1. Ni3Pt4 in R3, FM spin arrangement: r²SCAN lattice parameter a 7.075 Å, unit-cell parameter c 6.581 Å, mass per unit volume 16.70 g/cm³, mean NN distance 2.624 Å
2. Ir2Y7Te2 in Imm2, +1% isotropic strain within the (010) plane: r²SCAN lattice parameter a 4.006 Å, b-axis lattice constant 15.60 Å, unit-cell parameter c 9.622 Å, mass per unit volume 6.968 g/cm³, mean NN distance 2.959 Å, shortest center-to-vertex distance in the Ir coordination polyhedron 2.866 Å
3. CoMn2TiO6 in R3: GGA-PBEsol lattice parameter a 4.894 Å, unit-cell parameter c 13.84 Å, mass per unit volume 5.427 g/cm³, mean NN distance 1.898 Å
4. CoFe4Nb in F-43m: GGA-PBEsol lattice parameter a 6.557 Å, mass per unit volume 8.839 g/cm³, mean NN distance 2.447 Å
5. Ag4Al3 in I4mm, +1.2% biaxial strain in the (001) plane: r²SCAN lattice parameter a 2.891 Å, unit-cell parameter c 27.98 Å, mass per unit volume 7.279 g/cm³, mean NN distance 2.821 Å, shortest center-to-vertex distance in the Ag coordination polyhedron 2.782 Å, largest Ag–ligand distance in the first coordination shell 2.942 Å
6. Cu2SiSe3 in Cc, +1.5% isotropic strain within the (100) plane: r²SCAN lattice parameter a 6.633 Å, b-axis lattice constant 11.91 Å, unit-cell parameter c 6.780 Å, mass per unit volume 5.142 g/cm³, mean NN distance 2.334 Å, shortest center-to-vertex distance in the Se coordination polyhedron 2.261 Å; vs experiment: Cu2SiSe3 (Cc): a = 6.669, b = 11.797, c = 6.633 Å (single crystal, single-crystal X-ray diffraction, on the paper's own axes); unstrained Cu2SiSe3 (β, monoclinic, Cc): density 5.15 g/cm³
7. Sn3CdMg2O6 in Cm: HSE06+D3 lattice parameter a 14.32 Å, b-axis lattice constant 5.404 Å, unit-cell parameter c 5.426 Å, mass per unit volume 4.944 g/cm³, mean NN distance 2.057 Å, lattice parameter β (conventional cell) 101.2 °
8. NbTi3 in Pmmn: r²SCAN lattice parameter a 4.715 Å, b-axis lattice constant 5.623 Å, unit-cell parameter c 5.261 Å, mass per unit volume 5.632 g/cm³, mean NN distance 2.760 Å, shortest center-to-vertex distance in the Ti coordination polyhedron 2.748 Å
9. Y10FeCd3 in P63/mmc: GGA-PBE lattice parameter a 9.610 Å, unit-cell parameter c 9.786 Å
10. SnMgLi2 in F-43m: GGA-PBEsol lattice parameter a 6.739 Å, mass per unit volume 3.406 g/cm³, mean NN distance 2.918 Å
11. wurtzite CdO in P63mc, +2% uniaxial strain along [11-20]: GGA-PBEsol lattice parameter a 3.631 Å, unit-cell parameter c 5.604 Å, mass per unit volume 6.574 g/cm³, mean NN distance 2.189 Å, shortest center-to-vertex distance in the O coordination polyhedron 2.189 Å, largest O–ligand distance in the first coordination shell 2.220 Å; vs experiment: unstrained CdO (Fm-3m): density 8.15 g/cm³ (293 K, crystalline)
12. B4N2PAs in Pmm2: r2SCAN+D3(BJ) lattice parameter a 2.859 Å, b-axis lattice constant 7.088 Å, unit-cell parameter c 5.105 Å, mass per unit volume 2.844 g/cm³, mean NN distance 1.569 Å
13. BiSc2LiO6 in R3, R3 configuration, 25% heteroatomic pairs: HSE lattice parameter a 5.343 Å, unit-cell parameter c 14.37 Å, mass per unit volume 5.634 g/cm³, mean NN distance 2.047 Å
14. FeYGe in P4/nmm: GGA-PBEsol lattice parameter a 4.060 Å, unit-cell parameter c 6.447 Å, mass per unit volume 6.792 g/cm³, mean NN distance 2.542 Å
15. Cd4SSeTe2 in P-4m2: GGA-PBEsol lattice parameter a 4.417 Å, unit-cell parameter c 12.40 Å, mass per unit volume 5.599 g/cm³, mean NN distance 2.660 Å
16. KNbS3 in Amm2: GGA-PBEsol lattice parameter a 4.632 Å, b-axis lattice constant 6.900 Å, unit-cell parameter c 7.172 Å, mass per unit volume 3.306 g/cm³, mean NN distance 2.475 Å, largest Nb–ligand distance in the first coordination shell 2.426 Å
17. SrCaAg2F8 in I422: r²SCAN lattice parameter a 5.651 Å, unit-cell parameter c 10.95 Å, mass per unit volume 4.707 g/cm³, mean NN distance 2.155 Å
18. CoV5 in Cmmm: r²SCAN lattice parameter a 2.948 Å, b-axis lattice constant 12.34 Å, unit-cell parameter c 4.155 Å, mass per unit volume 6.891 g/cm³, mean NN distance 2.508 Å, shortest center-to-vertex distance in the Co coordination polyhedron 2.496 Å
19. AlInZn3Se6 in R3, +3% isotropic strain within the (0001) plane: HSE lattice parameter a 7.184 Å, unit-cell parameter c 19.38 Å, mass per unit volume 4.667 g/cm³, mean NN distance 2.448 Å, shortest center-to-vertex distance in the Zn coordination polyhedron 2.420 Å, largest Zn–ligand distance in the first coordination shell 2.597 Å
20. trirutile-type TiLi2F6, external pressure of 9 GPa: GGA-PBEsol lattice parameter a 4.457 Å, unit-cell parameter c 8.546 Å, mass per unit volume 3.438 g/cm³, mean NN distance 1.866 Å, shortest center-to-vertex distance in the F coordination polyhedron 1.854 Å, largest F–ligand distance in the first coordination shell 1.961 Å; vs experiment: TiLi2F6 (P42/mnm) at ambient pressure: a = 4.63, c = 8.935 Å (diffraction)
21. NaGeSb in P6_3mc: r²SCAN lattice parameter a 4.047 Å, unit-cell parameter c 11.76 Å, mass per unit volume 4.329 g/cm³, mean NN distance 2.854 Å
22. Sn4Co in P4/nbm, +0.5% isotropic strain within the (001) plane: GGA-PBEsol lattice parameter a 6.192 Å, unit-cell parameter c 5.686 Å, mass per unit volume 8.130 g/cm³, mean NN distance 2.675 Å, shortest center-to-vertex distance in the Co coordination polyhedron 2.675 Å, largest Co–ligand distance in the first coordination shell 2.675 Å
23. Pd4TiSc3 in I4/mmm, -2% isotropic strain within the (001) plane: r²SCAN lattice parameter a 4.536 Å, unit-cell parameter c 13.38 Å, mass per unit volume 7.340 g/cm³, mean NN distance 2.789 Å, shortest center-to-vertex distance in the Pd coordination polyhedron 2.766 Å, largest Pd–ligand distance in the first coordination shell 3.523 Å
24. Ag2Mn2AsS6 in C2/m, FM spin arrangement: GGA-PBEsol lattice parameter a 5.945 Å, b-axis lattice constant 10.02 Å, unit-cell parameter c 7.154 Å, mass per unit volume 4.696 g/cm³, mean NN distance 2.291 Å, lattice parameter β (conventional cell) 100.1 °